HSE (32% exact exchange) gives Ge in Al39Ga9N48 an energy above the composition-weighted average of the unstrained binaries of 6 meV per cation.
r²SCAN+rVV10 predicts that the (010) surface of ThHf3Sb in Cmcm has a work function Φ of 4.15 eV.
DFT (r2SCAN) predicts that Pt$_2$LaGe$_2$ in P2$_1$/c has an enthalpy of formation of -1.04 eV atom⁻¹.
DFT (PBE) predicts that ScNiB4 in Cmmm has a density ρ of 4.62 g/cm³, an energy above the convex hull of competing phases of -56 meV atom⁻¹, an atomisation energy per atom of 6.21 eV atom⁻¹ and a total density of states (TDOS) at E$_F$ of 0.33 per eV per atom.
BEEF-vdW predicts that SmPdCu4 in #160 has an enthalpy of formation of -0.31 eV atom⁻¹.
r²SCAN+rVV10 gives a (011)-oriented surface of Au$_2$Yb in Imma a specific surface energy of 1.13 J m⁻².
r²SCAN+rVV10 predicts that ZrAg$_2$Cs$_2$Te$_4$ in C222 has an energy above the convex hull of competing phases of -42 meV atom⁻¹.
DFT (r2SCAN) gives Ga$_2$Ni$_5$Sr$_7$O$_{20}$ in C2 an atomic volume of 12.1 Å^3/atom.
DFT (r2SCAN) predicts that BiTlTe$_2$ in R$\bar{3}$m has an enthalpy of formation of -0.36 eV atom⁻¹.
DFT (r2SCAN) gives NaSiCN$_3$ in Pca2$_1$ an average surface energy of the equilibrium crystal shape of 0.68 J m⁻², an area fraction of the dominant facet family in the Wulff shape of 56 % and a flatness of the minimum-surface-energy crystal shape of 2.28.
DFT (r2SCAN) predicts that SiC: 4H-SiC with 3 C and 1 O added, and 2 Si removed, structure 9e8d1e has an energy relative to the initial configuration of -7.48 eV.
DFT (r2SCAN) gives Cu$_2$NiSr$_3$ in C2/m an enthalpy of formation of -0.05 eV atom⁻¹.
r²SCAN+rVV10 gives BeCN$_2$ in Pnma a magnetization M of 0.00 μB per atom.
DFT (r2SCAN) gives a (100)-oriented surface of IrCaSi$_3$ in I4mm a specific surface energy of 1.15 J m⁻².
r²SCAN+rVV10 gives Ca$_2$AgKCl$_6$ in Cmcm a magnetization M of 0.00 μB per atom.
optB86b-vdW gives AlTlF$_6$ in R$\bar{3}$ a magnetization M of 0.00 μB per atom.
DFT (r2SCAN) predicts that Ac$_2$CeO$_5$ in R$\bar{3}$m has a density ρ of 8.50 g/cm³, an energy above the convex hull of competing phases of 55 meV atom⁻¹ and an atomisation energy per atom of 6.76 eV atom⁻¹.
Our DFT code (r²SCAN) gives SnO grown in a hydrogen ambient (10^−2.5 bar, 295 °C, anion share 1) with Na at a doping level of 10^17.9 cm⁻³ and given a post-growth anneal at 275 °C (remark: hydrogen from H2 or its compound with the anion, whichever gives it the lower chemical potential) a log10 hole carrier concentration (cm-3) of 19.35 and a thermodynamic supersaturation of -0.156 eV.
VASP (PBE+U) predicts that a film of Ga$_{13}$In$_{23}$N$_{36}$ with cadmium impurities (thickness = 700 nm, host doping = 1 × 10¹⁷/cm³) has a solar cell efficiency of 8.81 %.
VASP (PBEsol with hybrid band edges) predicts that Nb-doped WSe$_2$ (10^19.4 cm⁻³) grown at 675 °C with an anion share of 0.1 has a log10 hole carrier concentration (cm-3) of 18.55 and a thermodynamic supersaturation of -0.421 eV.
DFT (PBE) gives rock-salt LaAs in Fm$\bar{3}$m an atomic volume of 29.7 Å^3/atom. When it is measured, the volume is 28.72 Å³/atom (diffraction).
RPBE gives a (10$\bar{1}$0)-oriented surface of PbRh$_2$Sb in P$\bar{6}$m2 an O adsorption energy (RPBE) of 1.32 eV, a RPBE-calculated adsorption energy E$_{ads}$ for OH of 0.20 eV and an E$_{ads}$(O) − E$_{ads}$(OH) (RPBE) of 1.12 eV.
DFT (PBE) predicts that Al$_4$UTh in F$\bar{4}$3m has an atomic volume of 20.5 Å^3/atom.
the study of a defect (r²SCAN+rVV10, against HSE06's band edges, with one trapped carrier's self-interaction removed) gives Se incorporated on the Br sublattice (Se$_{\mathrm{Br}}$) in B2 TlBr a defect formation energy E$_f$ (E$_F$ at midgap, most favorable chemical potentials) of 0.40 eV.